With PBEsol, we obtain for tin on the indium site in indium arsenide in R3̄m (doped with 6.25% tin and biaxially strained by +0.8% in the (111) plane) a lattice constant a of 4.030 Å, a c-axis lattice parameter of 9.710 Å, an average of the 6 shortest interatomic distances from the doping site of 2.836 Å and a volume change per atom of 0.036 %.
Calculations on Ta₂Nb₄C₃ in C2/m with LDA yield a lattice constant a of 11.19 Å, a b lattice parameter of 3.087 Å, a c-axis lattice parameter of 7.257 Å, a density ρ of 10.51 g/cm^3, an average nearest-neighbor distance ⟨dNN⟩ of 2.164 Å and a ∠(a, c) of the conventional cell of 103.9 degrees.
With PBE, we obtain for bismuth on the germanium site in NaAlGe in P4/nmm (1 in every 8 substituted) a lattice constant a of 4.269 Å, a c-axis lattice parameter of 7.453 Å, an average of the 4 shortest interatomic distances from the doping site of 2.903 Å and a volume change per atom of 3.837 %.
Calculations on ThMnSe₃ in Cmcm with PBEsol (remark: not the ground state) yield a lattice constant a of 3.989 Å, a b lattice parameter of 12.30 Å and a c-axis lattice parameter of 9.261 Å. In experiments on it, a = 4.03, b = 12.795, c = 9.288 Å (153 K, on the paper's own axes).